crystal & space group & lab value & functional & remark & result \\
\hline
Cs$_2$ZnGe$_3$Te$_8$ & P2$_1$2$_1$2$_1$, no. 19 & a = 8.134, b = 13.114, c = 18.826 Å (293 K, diffraction, on the paper's own axes) & RPBE & it relaxed far from the starting structure & unit-cell edge length a 8.528 Å; cell parameter along the b axis 16.683 Å; length of lattice vector c 19.117 Å \\
L12 ScPt$_3$ & Pm-3m, no. 221 & a = 3.958 Å (ordered Cu3Au type) & r2SCAN+rVV10 & - & unit-cell edge length a 3.963 Å \\
m-gallium monotelluride & - & a = 17.404, b = 4.077, c = 10.456 Å (on the paper's own axes) & LDA & - & unit-cell edge length a 16.884 Å; cell parameter along the b axis 4.052 Å; length of lattice vector c 10.230 Å; angle between the a and c axes 102.78 deg \\
β-gallium monosulfide & - & a = 3.585, c = 15.5 Å (hP8) & AM05 & it relaxed far from the starting structure & unit-cell edge length a 3.579 Å; length of lattice vector c 21.761 Å \\
barium holmium copper oxide BaHo$_2$CuO$_5$ & Pnma, no. 62 & a = 12.182, b = 5.663, c = 7.134 Å (diffraction, on the paper's own axes) & r2SCAN+rVV10 & - & unit-cell edge length a 12.060 Å; cell parameter along the b axis 5.616 Å; length of lattice vector c 7.065 Å \\
FeB-type LaSi & Pnma & a = 8.392, b = 3.999, c = 6.062 Å (X-ray diffraction, on the paper's own axes) & optB86b-vdW & - & unit-cell edge length a 8.429 Å; cell parameter along the b axis 3.988 Å; length of lattice vector c 6.009 Å \\
CsCl-type thallium monobromide & Pm-3m, no. 221 & a = 3.97 Å (CsCl type, 298 K) & B3LYP & - & unit-cell edge length a 4.143 Å \\
CeOs4P12 & Im-3 & a = 8.063 Å (filled skutterudite, LaFe4P12 type) & SCAN & - & unit-cell edge length a 8.046 Å \\
CsTmZnTe3 & Cmcm & a = 4.347, b = 16.712, c = 11.516 Å (153 K, diffraction, on the paper's own axes) & r2SCAN+rVV10 & - & unit-cell edge length a 4.346 Å; cell parameter along the b axis 16.742 Å; length of lattice vector c 11.509 Å \\
KSb$_5$S$_8$ & Pc, no. 7 & - & PBEsol & - & unit-cell edge length a 8.158 Å; cell parameter along the b axis 19.286 Å; length of lattice vector c 11.857 Å; angle between the a and c axes 131.50 deg \\
marcasite-type RuP2 & Pnnm & a = 5.117, b = 5.891, c = 2.871 Å (diffraction, on the paper's own axes) & MS2 & - & unit-cell edge length a 5.109 Å; cell parameter along the b axis 5.915 Å; length of lattice vector c 2.870 Å \\
cubic dysprosium sesquioxide & - & a = 10.667 Å (cubic C-type (bixbyite)) & r2SCANh & - & unit-cell edge length a 10.582 Å \\
1T-titanium disulphide & - & a = 3.4, c = 5.7 Å (1T) & optB86b-vdW & - & unit-cell edge length a 3.388 Å; length of lattice vector c 5.682 Å \\
pyrite-type manganese disulphide & - & a = 6.1 Å (cubic) & OFR2 & - & unit-cell edge length a 5.945 Å \\
calcite (calcium carbonate) & - & a = 4.989, c = 17.08 Å (calcite, X-ray powder diffraction) & RPBE & - & unit-cell edge length a 5.097 Å; length of lattice vector c 17.704 Å \\
B2 RuGa & Pm-3m, no. 221 & a = 3.01 Å (diffraction) & LDA & - & unit-cell edge length a 2.966 Å \\